Formula & Symmetry & Case & Method & Result & expt. \\
\hline
Pb2AlNbO6 & No. 123 & +2% axial strain in the [110] direction & PBE & lattice constant a 4.018 Å; lattice constant c 7.847 Å; density 8.262 g/cm³; mean distance to the nearest neighbour 2.110 Å; shortest distance from Al to its first shell of neighbours 1.936 Å; longest distance from Al to its first shell of neighbours 2.009 Å & - \\
HfCr3N4 & No. 65 & - & PBEsol & volume 9.4 Å³/atom & - \\
ScAlO3 & No. 161 & (0001) in-plane biaxial strain of -1.6% & rigid-ion Morse (force field) & volume 9.8 Å³/atom & unstrained ScAlO3 (Pnma): volume 9.30 Å³/atom (283 K, diffraction) \\
TaMoN2 & No. 25 & - & RPBE & density of states within about 0.2 eV of the Fermi level 0.408 states/eV per atom; mean Fermi velocity 4.235 10⁵ m/s & - \\